First-principles data

Compound, Symmetry, System, Method, Average volume per atom [Å³/atom], expt.
PdNiSi, F-43m, -, MACE-MPA-0 (machine-learned potential), 14.7, -
tetragonal AlPbLi2, "P4/mmm, tetragonal", -, PET-OMAD-S (machine-learned potential), 18.4, -
galena (PbS), Fm-3m, -, r²SCAN, 26.7, "volume 26.06 Å³/atom (250 K, diffraction)"
monoclinic TaLi2SbO6, "C2/m, monoclinic", -, PBE+U, 12.5, -
hexagonal ordered Ge0.5Si0.5O2, "P6_3, hexagonal", under 3 GPa, GGA-PBE, 15.9, -
orthorhombic phosphorus, "Cmce, orthorhombic", "biaxial ε_∥ = +2.4%, (010) plane", PBE+D3(BJ), 18.4, "unstrained P (Cmce): volume 19.03 Å³/atom (293 K, diffraction)"
rhombohedral ordered Si0.5Ge0.5, "R3m, rhombohedral", "biaxial ε_∥ = +0.5%, (0001) plane", GGA-PBE, 22.3, -
monoclinic NbTaCN, "Cm, monoclinic", uniaxially strained by -3.6% along [010], GGA-PBEsol, 10.5, -